compound & symmetry & system & functional & remark & result & measured \\
\hline
YSiTe3 & P-31m & - & MACE-MPA-0+D3(BJ) (machine-learned potential) & - & cell volume per atom 32.0 Å^3/atom & - \\
tetragonal SrSnO3 & I4/mcm & at 3 GPa & DFT-r2SCAN & - & optical transition energy (median) 9.747 eV & - \\
Na$_{2}$NbVS$_{4}$ & #187 & - & LDA (VWN) & - & calculated minimum direct energy gap 0.477 eV & - \\
CaLaAuSSe$_{2}$ & #63 & - & DFT-PBEsol & - & calculated electronic band gap 1.11 eV & - \\
ZrSn$_{2}$S$_{6}$ & #162 & - & DFT (LDA) & doubtful: it includes the strain energy of another functional's geometry & ΔE$_{f}$ -0.80 eV per atom & - \\
ordered Al$_{0.5}$Ga$_{0.5}$Te & #8 & under biaxial strain of +3% in the (001) plane, other dimensions fixed & DD-r²SCANH & - & calculated minimum direct energy gap 1.607 eV & - \\
ordered HfS$_{0.5}$Se$_{0.5}$Te & #25 & pressure: 1 GPa & DFT-r2SCAN & - & maximum distance from Se to its first-shell neighbors 2.788 Å; (V − V$_{0}$)/V$_{0}$ -2.466 % & - \\
ScCoGeC & Pmc21 & - & DFT-HSE06 & - & cell volume per atom 14.1 Å^3/atom & - \\
ordered HgGa$_{1.5}$Al$_{0.5}$In & #71 & - & SevenNet-l3i5 (machine-learned potential) & - & lowest optical phonon frequency at Γ (imaginary shown as negative) -56.96 cm⁻¹ & - \\
ordered In$_{0.75}$Al$_{0.25}$P$_{0.5}$Sb$_{0.5}$ & #38 & - & PET-MAD-S 1.6+D3(BJ) (machine-learned potential) & - & energy relative to the Cmm2 ordering 4.117 meV per atom & - \\
MgHg3Se3Te & Amm2 & - & DFT-PBEsol & without LO-TO splitting & ω$_{max}$(Γ) 250 cm⁻¹ & - \\
CaCo2Ge2 & I4/mmm & - & PBEsol+U+SOC & - & DOS within ~0.4 eV of E$_{F}$ 0.557 states/eV per atom & - \\
epsilon-molybdenum(VI) oxide & - & - & DFT-HSE06 & - & threshold energy for strong absorption (10 per micrometer) 4.321 eV; reflectance at 589 nm 17.36 %; 589 nm refractive index 2.428; 589 nm extinction coefficient 0.000; 193 nm refractive index 1.895; 193 nm extinction coefficient 1.750 & MoO3 (Pnma): refractive index 2.3 \\
MgZn$_{5}$Se$_{6}$ & #146 & - & MACE-MPA-0 (machine-learned potential) & without LO-TO splitting & ω$_{max}$(Γ) 267 cm⁻¹ & - \\
FePd$_{4}$Ni$_{4}$ & #12 & - & DFT-PBEsol & - & magnetic moment 0.77 μ_B/atom & - \\
ordered BeSn$_{0.5}$Ge$_{0.5}$P$_{0.5}$As$_{1.5}$ & #1 & - & PET-OMat-S (machine-learned potential) & - & cell volume per atom 20.9 Å^3/atom & - \\
CaPtFeGe$_{2}$ & #119 & lattice parameters set to CaCuFeGe$_{2}$ values & vdW-DF-cx & - & DOS within ~0.2 eV of E$_{F}$ 0.449 states/eV per atom & - \\
K$_{5}$AgO$_{2}$Se & #123 & - & AM05 & - & CBM effective mass 0.52 m_0 & - \\
La$_{2}$Zn$_{5}$Ga$_{3}$ & #115 & - & PET-OMat-S (machine-learned potential) & - & lowest optical phonon frequency at Γ (imaginary shown as negative) 49.85 cm⁻¹ & - \\
Mo$_{2}$Re$_{2}$FeCoGa$_{2}$ & #115 & - & PBEsol+DMFT & - & calculated electronic band gap 0.00 eV & - \\
SrSnSb$_{2}$O$_{8}$ & #12 & - & rSCAN & doubtful: it includes the strain energy of another functional's geometry & ΔE$_{f}$ -1.82 eV per atom & - \\
Hf4MoCN4 & I4mm & - & DFT-PBEsol & - & cell volume per atom 11.2 Å^3/atom & - \\
L10 CoPt & #123 & under biaxial strain of -2.25% in the (001) plane & DFT-r2SCAN & - & magnetic moment 1.18 μ_B/atom & unstrained CoPt (P4/mmm): net moment 1.2 μB/atom \\
Ga$_{2}$Al$_{4}$N$_{3}$As$_{3}$ & #156 & - & PET-OMAD-S (machine-learned potential) & - & ΔE$_{f}$ -0.40 eV per atom & - \\